| compound | symmetry | case | theory | remark | result | experimental value |
|---|---|---|---|---|---|---|
| Sb2RuCoO6 | P4mm | at 2 GPa | rev-vdW-DF2 | - | DOS within ~0.2 eV of E_F 0.536 states/eV per atom; spin polarisation in the vicinity of the Fermi level -36.48 %; max. atomic spin moment m_s 1.959 Bohr magnetons | - |
| CuY3S3TeSe | P-6 | - | PBEsol | - | average volume per atom 34.4 Å^3/atom | - |
| LiInCo4Se8 | F-43m | - | PET-OMat-S (machine-learned potential) | without LO-TO splitting | highest Γ-point phonon frequency 273 cm^-1 | - |
| sidorenkite (Na3MnCPO7) | - | [010] axis strained uniaxially by -0.8% | MACE-MPA-0 (machine-learned potential) | - | average volume per atom 12.5 Å^3/atom | unstrained Na3MnCPO7 (P21/m): volume = 12.04 Å³/atom (diffraction) |
| AuAg9InSn | P4mm | [001] axis strained uniaxially by +2% | PBE | - | DOS within ~0.4 eV of E_F 0.298 states/eV per atom; strain energy 1.315 meV/atom; σ (uniaxial, tension positive) 0.737 GPa | - |
| Ti | Fm-3m | - | PBE | - | incompressibility 107 GPa | Ti (hcp, P63/mmc): bulk modulus = 107 GPa (polycrystal) |
| InGaPSb | R3m | biaxially strained by -1.5% in the (0001) plane | PBE+D4 | - | calculated band gap 0.00 eV | - |
| tetragonal molybdenum dioxide | - | - | PBE | - | magnetic moment 0.67 Bohr magnetons per atom | - |
| WSiC2 | Cm | - | PET-OMAD-S (machine-learned potential) | without LO-TO splitting | highest Γ-point phonon frequency 813 cm^-1 | - |
| NaLiO | F-43m | - | PBE | - | average volume per atom 11.8 Å^3/atom | - |
| TiSi5N8 | F-43m | - | PBEsol | - | wavenumber of the lowest-lying optical phonon at the Brillouin zone centre (negative if imaginary) 286.4 cm^-1; average ε_∞ 6.620; long-wavelength refractive index n_∞ averaged over polarisation directions 2.573; refractive index difference n_e − n_o 0.000 | - |
| InGa3N4 | P63mc | sheared by +1.12% between the [1-100] and [0001] axes | PBEsol | - | strain energy 0.372 meV/atom; shearing stress (τ) 0.867 GPa | - |
| In2Ga6Se5S3 | P3m1 | -2.25% biaxial strain parallel to (0001), zero out-of-plane strain | r2SCAN+D3(BJ) | - | calculated minimum direct band gap 1.532 eV | - |
| TiTa2Co9 | P4/mmm | - | PBE | - | DOS within ~0.4 eV of E_F 1.081 states/eV per atom | - |
| InGaAs2 | P3m1 | biaxially strained by +1.6% in the (0001) plane | PBE0 | - | calculated band gap 0.41 eV | unstrained Ga0.5In0.5As (alloy, F-43m): band gap = 0.81 eV |
| PbSi2CGe2 | P3m1 | - | PBE | - | average volume per atom 21.5 Å^3/atom | - |
| W2TeO9 | Cmmm | - | PBE | - | Debye temperature (elastic) 579.1 K | - |
| In3Ga2P2As3 | R3m | biaxially strained by +1% in the (0001) plane | PBEsol | - | strain energy 2.068 meV/atom; average in-plane stress (σ_xx + σ_yy)/2 (tensile > 0) 1.293 GPa | - |
| CdSnSTe | R3m | - | TPSS | - | harmonic mean of the directional hole effective masses 0.479 m0 | - |
| Fe3Co2Mn | P-3m1 | biaxially strained by +2% in the (10-10) plane | r2SCAN | - | magnetic moment 2.45 Bohr magnetons per atom | - |
| In3Ga2 | C2/m | - | PBE | - | mean Ga-site bond distance (CN = 12) 3.228 angstrom | - |
| cubic GeTe | Fm-3m | - | PBE | - | average volume per atom 27.0 Å^3/atom | volume = 27.16 Å³/atom (diffraction) |
| GeSiO4 | Cmmm | [100] axis strained uniaxially by -2% | LDA | - | average volume per atom 8.3 Å^3/atom | - |
| SnGeO4 | P2/c | - | WC | - | average volume per atom 10.8 Å^3/atom | - |
| SnSi3 | Cm | - | PBEsol | - | DOS within ~0.4 eV of E_F 0.151 states/eV per atom | - |
| Cu | Fm-3m | - | SevenNet-0 (machine-learned potential) | - | arithmetic mean of the Voigt and Reuss shear moduli 37.86 GPa; VRH-averaged elastic modulus E 104.4 GPa; C11 175.8 GPa; C12 126.6 GPa; C44 50.50 GPa; Poisson's ratio (Hill) 0.378 | shear modulus = 45 GPa (fcc), Young's modulus = 120 GPa (293 K, soft), C11 = 168 GPa (fcc, single crystal), C12 = 121 GPa (single crystal, 300 K), C44 = 75.4 GPa (at room temperature, by averaging published measurements, on single crystals), Poisson's ratio = 0.35 (fcc) |
| InAl2As3 | P3m1 | - | PBEsol | - | Debye temperature (elastic) 317.6 K | - |
| Hg2AsI | P3m1 | - | PBEsol | - | average volume per atom 29.0 Å^3/atom | - |
| Co4Ti3Al | Im-3m | - | MACE-MPA-0 (machine-learned potential) | - | arithmetic mean of the Voigt and Reuss shear moduli 60.76 GPa; VRH-averaged elastic modulus E 162.3 GPa; C11 216.4 GPa; C12 138.7 GPa; C44 82.00 GPa; Poisson's ratio (Hill) 0.336 | - |
| Ni2ZnGa | Pmm2 | - | PBE | - | distance from gallium to the furthest atom in its first coordination sphere 2.988 angstrom | - |
| Pb4SeTe3 | R-3m | [11-20] axis strained uniaxially by +3% | PBE | - | calculated band gap 0.52 eV | - |
| CdMgS2 | P3m1 | - | PBE+D3(BJ) | doubtful: the cell isn't fully relaxed | heat of formation -1.08 eV atom⁻¹ | - |